Simulation summary

Compound & Symmetry & Theory & Result & experimental value \\
\hline
Ca5Mn2O7 & P-1 & r2SCAN+U & ΔEf -2.9 eV/atom & - \\
calcite-type vanadium(III) borate & - & DFT-r2SCAN & highest magnetic moment on any atom 1.60 μB; saturation magnetic polarisation Js 0.52 T; ferromagnetic stabilization energy relative to the lowest competing magnetic order 11 meV per magnetic atom & net moment 0.362 μB/atom (from static magnetisation) \\